DFT results

Compound  Symmetry  System  Method  Result  observed
Li4GeO4  P-1  +1% biaxial strain in the (001) plane  rigid-ion Morse (force field)  volume per atom 10 Å³ per atom  unstrained Li4GeO4 (Cmcm): volume = 9.60 Å³/atom (diffraction)
ordered Ta0.25Nb0.75N  Pmm2  -  MACE-MPA-0 (machine-learned potential)  energy difference ΔE with respect to the Fmm2 ordered configuration 0.245 meV atom⁻¹  -